Simulation summary

Experimentally, LaNbO4 (C2/c) has a static permittivity of 19.3 (ceramic, at microwave frequency).
Task: estimate the GGA-PBE result for fergusonite lanthanum niobate in C2/c, #15.
Answer: low-frequency dielectric constant 17.9

In the lab, LiZnNbO4 (P4322) shows a static permittivity of 14.6 (powder, microwave resonance at 8.7 GHz).
Q: What does PBE0 give for tetragonal spinel lithium zinc niobate?
A: The low-frequency dielectric constant is 16.2.

Experimentally, Cr2O3 (R-3c) has a static permittivity of 12 (at 1.75-2 MHz).
Task: estimate the BLYP result for α-chromium(III) oxide.
Answer: low-frequency dielectric constant 15.5

Experimentally, Bi4Ge3O12 (I-43d) has a static permittivity of 16 (cubic, single crystal, clamped).
Task: estimate the HSE06+D3 result for Bi4Ge3O12 in I-43d.
Answer: low-frequency dielectric constant 14.7